Task: estimate the LAK result for Ni1 Pt1 Si2 (Pmn2_1).
Answer: calculated band gap 0.00 eV

Task: estimate the DFT (PBEsol) result for C1 Ge3 Pb2 Si2 (Cmm2).
Answer: calculated band gap 0.00 eV

Q: What does DFT (PBE) give for ordered Ge0.3Si0.7 (Cm) (-2.4% uniaxial strain along [010], other dimensions held) (remark: doubtful: the gap is so narrow that the bands may be inverted)?
A: The hole mass (harmonic mean over directions) is 0.182 m_e.

Task: estimate the PET-OMat-S (machine-learned potential) result for Ag1 Al2 Cu1 (P4mm) (-3% uniaxial strain along [100]).
Answer: energy relative to the unstrained cell 4.637 meV/atom and uniaxial stress, positive in tension -3.510 GPa

Task: estimate the hybrid DFT (HSE06) result for ordered Sc0.5Al0.5N (P3m1) (on the lattice of InAlN2).
Answer: calculated smallest direct gap 4.168 eV

Q: What does DFT (PBE) give for Al2 As2 In1 P1 (Imm2) (+1.2% biaxial strain in the (010) plane)?
A: The longest distance from P to its first shell of neighbours is 2.591 Å and the strain normal to the (010) plane is -0.691 %.

Task: estimate the DFT (PBEsol) result for L12 Ag3Au (Pm-3m).
Answer: density of states within about 0.2 eV of the Fermi level 0.307 states/eV per atom, mean Fermi velocity 10.72 10⁵ m/s, shear modulus (Hill average) 35.86 GPa, Young's modulus (Hill average) 98.65 GPa, elastic constant C11 159.0 GPa and elastic constant C12 118.5 GPa

Q: What does DFT (PBEsol) give for a 2D sheet of Hf2 S2 Se4 Zr1 (+1.5% uniaxial strain in its plane, at right angles to a shortest lattice vector)?
A: The electron affinity is 5.09 eV.

Task: estimate the DFT (r2SCAN) result for a 2D sheet of Br3 Cl1 Fe1 Mg1.
Answer: largest spin moment on one atom 3.562 μB

Task: estimate the DFT (PBEsol) result for ordered Cd0.5Zn0.5O (P-4m2) (+1.5% uniaxial strain along [100], other dimensions held) (remark: without LO-TO splitting).
Answer: highest zone-center phonon frequency 484 cm⁻¹

In experiments on Al (Fm-3m), the Debye temperature is 428 K (low-temperature value).
Task: estimate the revPBE result for hcp Al (P63/mmc).
Answer: elastic Debye temperature 391.8 K

Task: estimate the DFT (PBE) result for Co1 Ir1 Ni2 Si4 (Pm) (+3% biaxial strain in the (001) plane, other dimensions held).
Answer: density of states within about 0.2 eV of the Fermi level 0.397 states/eV per atom, energy relative to the unstrained cell 28.26 meV/atom and mean in-plane stress, positive in tension 10.80 GPa

Task: estimate the DFT (LDA) result for Pb1 S3 Ti1 (R3m) (+3% uniaxial strain along [11-20]).
Answer: volume 20.6 Å³ per atom

Q: What does MACE-MPA-0 (machine-learned potential) give for Co4 Hf1 Si4 Zr1 (C2/m) (+3% uniaxial strain along [100])?
A: The volume is 13.7 Å³ per atom.

Q: What does HSE06@PBE give for a sheet of MoO3 (+0.5% biaxial strain in its plane)?
A: The calculated smallest direct gap is 4.238 eV.

Task: estimate the DFT (r2SCAN) result for ordered Mo0.5W0.5Co2 (P-6m2) (remark: doubtful: the average over energy may be far from the value at the Fermi level itself, and can even change the other way).
Answer: density of states within about 0.4 eV of the Fermi level 1.414 states/eV per atom

Q: What does PBE+D3(BJ) give for Se1 Si1 Zr1 (P4/nmm) (on the lattice of ZrSiTe) (remark: doubtful)?
A: The elastic constant C11 is 170.8 GPa, the elastic constant C12 is 21.26 GPa, the elastic constant C13 is 24.29 GPa, the elastic constant C33 is -19.03 GPa and the elastic constant C44 is 50.24 GPa.

Q: What does DFT (PBEsol) give for MgZnO2 (P-4m2) (at 12 GPa)?
A: The static dielectric constant is 6.6.

Q: What does WC give for Al1 Ga2 N4 Sc1 (P3m1) (at 8 GPa)?
A: The volume is 11.6 Å³ per atom.

Task: estimate the DFT (PBEsol) result for Ge1 O7 Sc2 Si1 (Cm) (-1.6% biaxial strain in the (001) plane).
Answer: volume 11.7 Å³ per atom

In the lab, unstrained Hf1 O3 Pb1 (Pbam) shows a volume of 13.97 Å³/atom (diffraction).
Q: What does MACE-MPA-0 (machine-learned potential) give for Hf1 O3 Pb1 (Amm2) (+1.2% biaxial strain in the (100) plane)?
A: The volume is 14.9 Å³ per atom.

Q: What does DFT (PBEsol) give for La1 O7 Sc1 Si2 (C2)?
A: The calculated smallest direct gap is 4.920 eV.

Q: What does SevenNet-l3i5 (machine-learned potential) give for Cr1 N2 Nb1 (R-3m) (remark: without LO-TO splitting)?
A: The highest zone-center phonon frequency is 598 cm⁻¹.

Q: What does DFT (PBE) give for ScLuTi2O6 (P-3m1) (at 5 GPa)?
A: The density of states within about 0.2 eV of the Fermi level is 0.431 states/eV per atom, the spin polarisation near the Fermi level is 56.41 % and the largest spin moment on one atom is 0.534 μB.

Q: What does MACE-MPA-0 (machine-learned potential) give for As3 Ga2 In4 P3 (Cm) (-2.25% uniaxial strain along [001])?
A: The volume is 25.9 Å³ per atom.

Q: What does DFT (PBE) give for Fe7 La3 Si2 (P6_3/mmc)?
A: The net magnetic moment is 0.00 μB per atom.

Task: estimate the DFT (PBEsol) result for Cl2 Li5 N1 (R-3m).
Answer: calculated band gap 1.96 eV

Q: What does rev-vdW-DF2 give for 2H-MoTe2 (P63/mmc) (at 1 GPa)?
A: The change in volume is -2.454 %.

Q: What does EAM (force field) give for Al4 Cu15 (P4/mmm) (-2% biaxial strain in the (001) plane)?
A: The volume is 12.2 Å³ per atom.

Q: What does rev-vdW-DF2 give for Ge8 S3 Se4 Te1 (Pm)?
A: The mean electron effective mass is 0.24 electron masses.

Q: What does DFT (PBE) give for a 2D sheet of Te2 Zr1 (remark: without LO-TO splitting)?
A: The highest zone-center phonon frequency is 210 cm⁻¹.

Q: What does DFT (PBE) give for ordered LiBr0.5Cl0.5 (R-3m) (remark: doubtful: it includes the strain energy of another functional's geometry)?
A: The energy relative to the P4/mmm order is -5.112 meV/atom.